crystal	symmetry	case	functional	remark	result	experimental value
Pt7 Zr1	Fm-3m	+3% uniaxial strain along [111], other dimensions held	r2SCAN	-	density of states within about 0.2 eV of the Fermi level 0.971 states/eV per atom; uniaxial stress, positive in tension 9.732 GPa	-
Li8 O8 Sn1 Zr1	Amm2	-	LDA	doubtful: it includes the strain energy of another functional's geometry	energy of formation -2.37 eV per atom	-
Co1 Pt4 Ru2 Ti1	P4/mmm	-	HISS	not the ground state	density of states within about 0.2 eV of the Fermi level 0.247 states/eV per atom; spin polarisation near the Fermi level -8.74 %; largest spin moment on one atom 2.659 μB	-
Hf1 Mg1 O3	P4mm	-	SevenNet-l3i5+D3(BJ) (machine-learned potential)	-	energy of formation -2.91 eV per atom	-
Na2 S4 Ta1 V1	P-6	-	AM05	doubtful: it includes the strain energy of another functional's geometry	energy relative to the P-6m2 order -2.905 meV/atom	-
F2 O1 Se1	P2_1/m	-	LDA	-	calculated smallest direct gap 3.822 eV	-
beta-Li3TaO4	-	-3% uniaxial strain along [100]	HSE06	-	lattice constant a 8.239 Å; lattice constant b 8.591 Å; lattice constant c 9.310 Å; density 5.970 g/cm³; mean distance to the nearest neighbour 1.964 Å; shortest distance from Li to its first shell of neighbours 2.013 Å	Li3TaO4 (C2/c): a = 8.508, b = 8.516, c = 9.338 Å (diffraction, on the paper's own axes)
C2 Cr1 Hf4 N3	I4mm	-	OFR2	not the ground state; doubtful: the cell isn't fully relaxed	density of states within about 0.2 eV of the Fermi level 0.544 states/eV per atom; largest spin moment on one atom 0.001 μB	-
Ti3W	Immm	-	rev-vdW-DF2	doubtful: it includes the strain energy of another functional's geometry	energy of formation 0.02 eV per atom	-
As1 P1 Pb2 Rb2	R3m	on the lattice of Cs2Pb2AsP	r2SCAN	-	hole mass (harmonic mean over directions) 0.494 m_e	-
C1 Nb2	P-3m1	-	TM	-	volume 14.0 Å³ per atom	-
Au1 C2 Na1	P4/mmm	-1% biaxial strain in the (001) plane	HSE06	-	strain normal to the (001) plane 0.014 %	-
Ba1 Bi2 Pd1	Cmcm	on the lattice of BaPdSb2	HSE06	-	calculated band gap 0.00 eV	-
KAuSe2O8	P-1	-	r2SCAN	doubtful: it includes the strain energy of another functional's geometry	energy of formation -0.78 eV per atom	-
C6H8Cl2N2Ni	P2/c	-	r²SCAN+rVV10	-	calculated band gap 1.14 eV	-
Al4 Co3 Cu1	P2/m	+2.4% uniaxial strain along [001]	PBEsol	-	volume 12.1 Å³ per atom	-